V4Zr3HfN4 (I4mm) by DFT (PBEsol) (remark: without LO-TO splitting) => highest-frequency Γ mode without LO–TO splitting 560 cm-1
Ba4N2FBr (R-3m) by DFT-LDA => V/N 24 A^3/atom
ZnSr2As2 (P3m1) by vdW-DF-cx => V/N 29 A^3/atom
Ga2PtPdCa (I-4m2), lattice fixed to that of CaPdCuGa2 by r2SCAN-L => electronic density of states near the Fermi level (within about 0.2 eV) 0.494 states/eV per atom
Al2Ga2BP5 (R3m), (10-10) in-plane biaxial strain of +1% by HSEsol => computed VBM–CBM gap 1.5 eV
CSi7 (Cm) by r2SCAN meta-GGA => average distance from the C site to its 4 nearest neighbors 2.020 Å
InAuHf (F-43m) by evGW@r2SCAN => computed smallest direct gap 1.325 eV
CaBaOSe (P63mc) by DFT-LDA => formation enthalpy -2.5 eV per atom
Al3Ga2P2Sb3 (R3m), at p = 6 GPa by r2SCAN meta-GGA => computed VBM–CBM gap 0.7 eV
V3Ti5 (P4/mmm) by DFT (PBEsol) (remark: without LO-TO splitting) => highest-frequency Γ mode without LO–TO splitting 241 cm-1
CdKSbI5Br (P1) by SG4 (remark: doubtful) => orientationally averaged effective hole mass (harmonic average) 1.900 m_e
HfMoS3Te (P3m1) by N12-SX => computed VBM–CBM gap 0.0 eV
TmBi2O4Br (P4/mmm), -1.5% biaxial strain in the (001) plane by DFT (PBEsol) => a-axis lattice constant 3.788 Å, c-axis length 9.219 Å, D_calc 9.176 g/cm3, mean distance to the closest neighbouring atom 2.377 Å, minimum first-shell distance around O 2.214 Å, longest O–X distance (X = first-shell neighbor) 2.337 Å; vs expt.: unstrained TmBi2O4Br (P4/mmm): a = 3.853, c = 9.137 Å (diffraction)
ScZrN (P-6m2), -0.75% biaxial strain in the (11-20) plane by HSE06 hybrid DFT (remark: without LO-TO splitting) => highest-frequency Γ mode without LO–TO splitting 577 cm-1
D03 triiron aluminide, (111) in-plane biaxial strain of +3.6% by HSE06 hybrid DFT => V/N 13 A^3/atom
In2Cu2Co2TiZr (P-4m2), (110) in-plane biaxial strain of +1.6% by r2SCAN meta-GGA => computed VBM–CBM gap 0.0 eV